DFT results

## SrZnB2O5 [#5]
r2SCAN+rVV10 results
theoretical band gap Eg: 4.25 eV

## Fe8Al(10-11) [#148], slab: large
RPBE results
hydrogen adsorption energy calculated with the RPBE functional: -0.508 eV
adsorption energy of CO calculated with the RPBE functional: -1.44 eV
difference in adsorption energy (H minus CO) calculated with the RPBE functional: 0.94 eV

## Mn7GeN2 [#225]
r2SCAN+rVV10 results
formation enthalpy: -0.35 eV atom⁻¹

## YMnGa [Pnma]
r2SCAN meta-GGA results
magnetic moment per atom: 0.00 Bohr magnetons per atom

## ordered Hf0.125Ti0.875O2 [#1]
r2SCANh results
theoretical minimum direct energy gap: 3.73 eV
bandgap calculated with spin–orbit coupling (SOC): 3.73 eV
density: 4.88 g/cm3
decomposition energy (negative if stable): 19 meV/atom

## Li4Ni3Sn3Sb2O16 [Cm]
r2SCAN+U results
magnetic moment per atom: 0.00 Bohr magnetons per atom

## RaNb2O6(010) [#14]
r2SCAN meta-GGA results
surface energy γ: 0.79 J/m²

## Ag13Ga5(10-1) [#6]
r2SCAN meta-GGA results
surface energy γ: 0.89 J/m²

## LaCu2In [#225], compare: mixture
RPBE results
GGA-RPBE atomic volume: 21.30 Å3/atom
ΔEf (RPBE): -0.279 eV atom⁻¹
experiment: volume = 20.14 Å³/atom (diffraction)

## NaCl-type scandium monohydride
r2SCAN meta-GGA results
volume: 11.7 Å3/atom

## Mg2ZnSeS2 [#36]
the study of doping limits (r2SCAN+rVV10, against HSE06's band edges) results
upper limit of the Fermi level under n-type doping, measured down from the CBM: 0.19 eV
p-type doping limit relative to the valence band maximum: 0.15 eV
lower of the n-type and p-type doping limits: 0.15 eV

## Zr2CN [#166]
r2SCAN meta-GGA results
volume: 12.6 Å3/atom

## ErHgIn2 [P4/mmm]
r2SCAN+rVV10 results
volume: 23.0 Å3/atom

## HfTaC2 [#123]
r2SCAN meta-GGA results
volume: 11.7 Å3/atom

## NiGeTeO6 [#149]
HSE06 hybrid DFT results
volume: 10.6 Å3/atom

## Sc3InS6 [#146]
HSE06 with spin-orbit coupling results
minimum direct gap minus fundamental gap from HSE06 with spin-orbit coupling: 0.46 eV
decrease in the HSE06 bandgap on including SOC: 0.02 eV

## TlHgCl3(011) [#62]
r2SCAN+rVV10 results
surface energy γ: 0.28 J/m²

## Sc3SbSe2 [#164]
r2SCAN meta-GGA results
formation enthalpy: -1.57 eV atom⁻¹

## Lu6Al2C [#123]
r2SCAN+rVV10 results
magnetic moment per atom: 0.00 Bohr magnetons per atom

## zircon-type yttrium orthoarsenate, P at an interstitial site
r2SCAN meta-GGA results
remark: with the framework broken
binding energy of a single interstitial P atom: -2.44 eV

## AgCu2TaS4 [#111]
HSE06 hybrid DFT results
formation enthalpy: -0.72 eV atom⁻¹

## Al2GeSe [#115]
r2SCAN+rVV10 results
modulus of elasticity in shear: 37 GPa
modulus of elasticity: 93 GPa

## chalcopyrite copper thiogallate(110) [#122]
RPBE results
remark: relaxed again to a volume 9% larger than its try's
oxygen adsorption energy calculated with the RPBE functional: 2.10 eV
adsorption energy of CO calculated with the RPBE functional: -0.44 eV
difference in adsorption energy (O minus CO) calculated with the RPBE functional: 2.54 eV

## pyrochlore LHO, Se at an interstitial site
r2SCAN, against HSE06's band edges results
donor ionization energy ΔED from the conduction band edge: 3.52 eV
acceptor charge transition level referenced to the VBM: 3.41 eV
ionisation energy of the defect's deepest level with respect to the closer band edge: 2.58 eV

## Au(SeO3)Br [#2]
r2SCAN+rVV10 results
mean LO-phonon energy ELO: 45 meV

## LaGdAl4(110) [#216]
r2SCAN meta-GGA results
surface energy γ: 1.24 J/m²

## MgCdTe2 [P-4m2], interstitial Na
r2SCAN+rVV10 results
relaxation volume Ω_rel of an interstitial sodium atom: 22.7 Å3
Δμ_tot of the cell upon incorporation of a single Na atom: 0.00 μ_B

## NaSbSe2 [R-3m]
r2SCAN+rVV10 results
formation enthalpy: -0.73 eV atom⁻¹

## Bi2In4Te9 [#11]
a calculation of effective masses (r2SCAN on HSE06+D3's structure, without spin-orbit coupling) results
energy separation between the CBM and the opposite-spin conduction band edge: 0.00 eV
energy separation to the next conduction band at the CBM: 0.43 eV
minimum VB1–VB2 splitting over states near the VBM: 0.01 eV
lowest hole effective mass in any crystal direction: 0.62 mₑ
largest principal effective mass of holes: 1.18 mₑ
absolute VBM offset between spin channels: 0.00 eV

## HfZrN(10-11) [#156]
r2SCAN meta-GGA results
remark: on the HfN side of (10−11), next to Hf and Zr
dissociative chemisorption energy of H2O with fragments on neighbouring sites at the r²SCAN level: -4.16 eV

## HfZr3BN3 [Pm-3m]
r2SCAN meta-GGA results
density: 8.40 g/cm3
decomposition energy (negative if stable): 46 meV/atom
atomization energy per atom: 7.15 eV atom⁻¹
DOS at EF: 0.29 per eV per atom

## CaPd5Ge2(001) [#139], slab: large
r2SCAN meta-GGA results
hydrogen adsorption energy calculated with the r²SCAN functional: -0.14 eV
sulfur adsorption energy calculated with the r²SCAN functional: -0.052 eV
E_ads(H) − E_ads(S) (r2SCAN): -0.09 eV